Calculated properties

* monoclinic ordered GaP0.25As0.75 [Pc, #7], (010) plane strained biaxially by +3%, remaining dimensions unchanged: PBEsol mean distance to the nearest neighbour 2.444 Å, shortest distance from As to its first shell of neighbours 2.468 Å, longest distance from As to its first shell of neighbours 2.522 Å
* hexagonal K5CuSe3 [P-62m, #189]: PBEsol (remark: without LO-TO splitting) highest zone-center phonon 197 cm⁻¹
* InGaN2 [R3m], +2.25% biaxial strain in the (0001) plane: PBEsol energy relative to the unstrained cell 12.29 meV/atom, mean in-plane stress, positive in tension 6.495 GPa
* rhombohedral VWN2 [R-3m, #166], under an applied pressure of 20 GPa: r2SCAN (remark: doubtful) density of states within about 0.2 eV of the Fermi level 0.699 states/eV per atom, mean Fermi velocity 3.848 10⁵ m/s
* cubic sodium aluminate [Fd-3m, #227]: PET-OMAD-S (machine-learned potential) volume 16 Å³ per atom
* WMo6 [R-3], -2% biaxial strain in the (0001) plane: PBE density of states within about 0.2 eV of the Fermi level 0.590 states/eV per atom
* In2Ga3AlN6 [Pm], +1.5% biaxial strain in the (001) plane: PBE volume 13 Å³ per atom
* Sc3Si2Cl [P-3m1]: PET-OMAD-S (machine-learned potential) lowest optical phonon at the zone centre (negative if imaginary) 116.1 cm⁻¹
* titanium trifluoride, nanosheet, biaxial strain ε∥ = -1%: MACE-MPA-0 (machine-learned potential) energy relative to the unstrained cell 0.193 meV/atom, mean in-plane stress, positive in tension -0.108 N/m
* rhombohedral ordered Mg0.5Zn0.5O [R3m, #160], (0001) plane strained biaxially by +1.6%, remaining dimensions unchanged: PBE theoretical smallest direct gap 1.651 eV; vs observed: Mg0.5Zn0.5O (alloy, P63mc): band gap 4.5 eV (film)
* cubic Sc3Tl [Pm-3m, #221]: r2SCAN volume 23 Å³ per atom
* InAl3N4 [Cm], +3% uniaxial strain along [010]: PET-MAD-S 1.6 (machine-learned potential) volume 12 Å³ per atom
* Mg2Zn2SeTe3 [Pm], +3% biaxial strain in the (001) plane: GLLB-SC hole mass (harmonic mean over directions) 0.410 m_e
* trigonal CuBiAsCl [P3m1, #156]: PET-MAD-S 1.6+D3(BJ) (machine-learned potential) (remark: without LO-TO splitting) highest zone-center phonon 250 cm⁻¹
* tetragonal Au4HfS4 [I-42m, #121]: PBE volume 23 Å³ per atom
* orthorhombic TaNb2P3 [Fdd2, #43], [010]–[001] shear strain: +3%: PBE0 (remark: doubtful: the step to a band edge, which was taken from another method's bands, may not hold here) theoretical smallest direct gap 0.784 eV
* SnHgSeTe, nanosheet: PBE (remark: doubtful) ionization energy 4.6 eV
* trigonal Mg2CdZn3Se6 [P3m1, #156], ε_biax = +0.5% in the (11-20) plane: PBEsol electron effective mass 0.11 electron masses
* Ni3Cu3Sn2 [Pm]: revPBE volume 14 Å³ per atom
* orthorhombic ordered PbHf0.5Ti0.5O3 [Pmm2, #25]: PBE formation energy -2.4 eV per atom
* simple cubic arsenic: r2SCAN volume 20 Å³ per atom; vs observed: As (R-3m): volume 21.30 Å³/atom (4 K, diffraction)
* zinc-blende ZnTe, ε_biax = +3% in the (001) plane: MACE-MPA-0 (machine-learned potential) (remark: without LO-TO splitting) highest zone-center phonon 159 cm⁻¹; vs observed: unstrained ZnTe (zinc blende, F-43m): highest zone-centre phonon 177 cm⁻¹ (single crystal, 300 K, off-resonance Raman)
* rhombohedral barium titanate: GLLB-SC hole mass (harmonic mean over directions) 1.928 m_e
* orthorhombic GaScAl2O6 [Imm2, #44]: PBEsol formation energy -2.9 eV per atom